We ran HSE06 hybrid DFT on WSb2O6 (Pc) and found that its calculated band-gap energy is 2.86 eV. Experiment gives WSb2O6 (P-1) a band gap of 2.42 eV (nanostructure, UV-vis absorption edge of a suspension).
We ran r2SCAN meta-GGA on Rh2ZnIn (Fm-3m) and found that its E_f is -0.51 eV atom⁻¹.
We ran r2SCAN meta-GGA on Ho2AlGe2 (P4/mbm) and found that its mass per unit volume is 8.11 g/cm^3, its E_compound − E_competing phases is 19 meV per atom and its density of states at the Fermi level is 0.33 per eV per atom.
We ran r²SCAN+rVV10 on thallium(I) tungstate (Tl2WO4) (P-3m1) and found that its minimum optical phonon frequency at q = 0 is -77 cm-1 and its highest Γ-point phonon frequency including LO–TO splitting is 948 cm-1.
We ran r²SCAN+rVV10 on Cs2Ni3P3 (P-6m2) and found that its mass per unit volume is 4.99 g/cm^3, its cohesive energy Ec is 3.86 eV atom⁻¹ and its density of states at the Fermi level is 0.515 per eV per atom.
We ran r²SCAN+rVV10 on Sr2GeS4 (P2_1/m) and found that its conduction-band density of states effective mass is 1.14 mₑ, its smallest principal value of the conduction-band effective mass tensor is 0.64 mₑ, its heaviest principal electron mass is 3.11 mₑ, its vertical energy gap from the conduction band edge to the next band up is 0.29 eV, its m*_DOS,h is 1.56 mₑ and its smallest principal effective mass of holes is 0.32 mₑ.
We ran r2SCAN meta-GGA on Pb3UO6 (Pnma) and found that its magnetization M is 0.00 μB per atom.
We ran an independent-particle absorption spectrum (r²SCAN+rVV10, shifted to HSE06's gap) on Sr3Ga2Se6 (C2/c) and found that its 589 nm birefringence is 0.089, its index of refraction at 589 nm is 2.51 and its calculated absorption onset relative to the band gap is 0.06 eV.